{"formula": "MnO10Pa4", "sg": "I4/m, tetragonal", "xc": "Boltzmann equation in r²SCAN+U", "share of the lattice thermal conductivity that is tunnelling between modes at 300 K by the Boltzmann equation in r2SCAN+U [%]": 19.00, "mean width of the phonons, as a share of their frequency, at 300 K by the Boltzmann equation in r2SCAN+U [%]": 5.60}
{"formula": "O4SiZn2-III", "xc": "r²SCAN", "volume [Å³/atom]": 12.4, "measured": "O4SiZn2 (R-3): volume 12.42 Å³/atom (diffraction)"}
{"formula": "(01-11)-oriented Ga3O7P surface", "sg": "R3m, rhombohedral", "xc": "r²SCAN+rVV10", "surface energy [J/m2]": 1.67}
{"formula": "Be2GeSiAs4", "sg": "I-4", "xc": "r²SCAN", "lattice thermal conductivity along a at 300 K by the Boltzmann equation in r2SCAN [W/(m K)]": 59.26, "lattice thermal conductivity along b at 300 K by the Boltzmann equation in r2SCAN [W/(m K)]": 59.26, "lattice thermal conductivity along c at 300 K by the Boltzmann equation in r2SCAN [W/(m K)]": 56.20, "free path beyond which half of the heat is carried at 300 K by the Boltzmann equation in r2SCAN [nm]": 410.2, "mean lattice thermal conductivity with one isotope of each element at 300 K by the Boltzmann equation in r2SCAN [W/(m K)]": 61.39, "share of the heat-carrying phonons' scattering that is by four-phonon collisions at 300 K by the Boltzmann equation in r2SCAN [%]": 5.9}
{"formula": "Bi2OSe2", "sg": "P4/nmm", "xc": "derived from AMSET without the carriers' screening of phonons (r²SCAN's bands fitted to HSE06's, with spin-orbit coupling), and from the phonons' Boltzmann equation (r²SCAN+rVV10)", "peak figure of merit with holes at 300 K for the calculated lattice": 0.207}
{"formula": "(103)-oriented Cu2O2S2Sr2Zn surface", "sg": "I4/mmm, tetragonal", "xc": "r²SCAN", "surface energy [J/m2]": 0.74}
{"formula": "SrSnGeO5", "sg": "C2/c", "xc": "r²SCAN, of the electrons alone, at long wavelengths", "birefringence": 0.053, "refractive index": 1.862}
{"formula": "Mo", "sg": "Im-3m", "case": "(321) surface", "xc": "r²SCAN", "surface energy [J/m2]": 3.22, "measured": "Mo (Im-3m): mean surface energy 1.96 J/m² (solid at melting point)"}
{"formula": "AsNb", "sg": "Pnma, orthorhombic", "xc": "r²SCAN", "formation energy [eV/atom]": -0.72}
{"formula": "Al4O9V2", "sg": "P-3c1, trigonal", "xc": "derived from Berry phases for the Born charges (r²SCAN+U)", "largest principal Born charge of V [e]": 3.70}
{"formula": "Ba2Zn", "sg": "I4/mmm", "xc": "rev-vdW-DF2", "formation energy [eV/atom]": -0.18}
{"formula": "Er2In2NiSn4", "sg": "Cmmm, orthorhombic", "xc": "r²SCAN+rVV10", "bulk modulus [GPa]": 73}
{"formula": "MnVO4", "sg": "Cmcm", "case": "temperature: 300", "xc": "Boltzmann equation in r²SCAN", "mean width of the phonons, as a share of their frequency, at 300 K by the Boltzmann equation in r2SCAN [%]": 2.68, "share of the lattice thermal conductivity that is tunnelling between modes at 300 K by the Boltzmann equation in r2SCAN [%]": 6.06}
{"formula": "F6LiRbTi", "sg": "P312, trigonal", "xc": "r²SCAN", "density [g/cm³]": 2.96, "energy above competing phases [meV/atom]": 14, "cohesive energy [eV/atom]": 4.87}
{"formula": "CdGa2S4", "sg": "I-4, tetragonal", "xc": "the Bethe-Salpeter equation for an X-ray absorption spectrum (on r²SCAN's bands)", "cross-section at the first peak of the S K edge by the Bethe-Salpeter equation [Mb]": 0.34}
{"formula": "chalcopyrite GaSb0.5As0.5", "xc": "r²SCAN+rVV10", "lattice thermal conductivity in its best direction at 300 K by the Boltzmann equation in r2SCAN [W/(m K)]": 22.67}
{"formula": "ordered CdTe0.125Se0.875", "sg": "F-43m, cubic", "case": "gap: G0W0, wavelength: 1550, height: 310", "xc": "MPB, on r²SCAN with the gap of G0W0@r²SCAN", "least pitch of two waveguides at 1550 nm [nm]": 1614}
{"formula": "HfIr2Zn", "sg": "Fm-3m", "case": "(210) surface", "xc": "r²SCAN", "surface energy [J/m2]": 2.52}
{"formula": "CuDy2Pd", "sg": "P21/m, monoclinic", "xc": "r²SCAN", "formation energy [eV/atom]": -0.63}
{"formula": "CdF6Sn", "sg": "R-3, rhombohedral", "xc": "Boltzmann equation in the hybrid HSE06", "remark": "relaxed again to an a axis 8% longer than its try's", "share of the lattice thermal conductivity that is tunnelling between modes in HSE06 at 300 K [%]": 27.74, "ratio of the best direction's lattice thermal conductivity to the worst's at 300 K by the Boltzmann equation in HSE06": 1.23, "lattice thermal conductivity in its worst direction at 300 K by the Boltzmann equation in HSE06 [W/(m K)]": 1.12, "mean width of the phonons, as a share of their frequency, in HSE06 at 300 K [%]": 7.6, "mean lattice thermal conductivity at 300 K by the Boltzmann equation in HSE06 [W/(m K)]": 1.20}
{"formula": "La2NiP2", "sg": "P63/mmc", "xc": "r²SCAN, for the best-conducting or the mean polarisation", "remark": "above a zero of ε1 at 0.53 eV that is too damped to count", "energy of the lowest plasmon for the best-conducting or the mean polarisation [eV]": 15.03}
{"formula": "CuLaMg", "sg": "P-62m, hexagonal", "xc": "r²SCAN", "volume [Å³/atom]": 23.9}
{"formula": "O6Sc2W", "sg": "P42/mnm, tetragonal", "xc": "r²SCAN with independent particles and HSE06's gap", "Abbe number": 22.3, "spread of the onset of absorption between polarisations [eV]": 0.01, "electronic permittivity by independent particles": 4.83, "limiting solar efficiency of a film 500 nm thick [%]": 0.0, "absorption coefficient at 589 nm [per μm]": 0.00}
{"formula": "ordered Na0.75Li0.25GaSi2O6", "sg": "P2, monoclinic", "xc": "r²SCAN", "bulk modulus [GPa]": 128}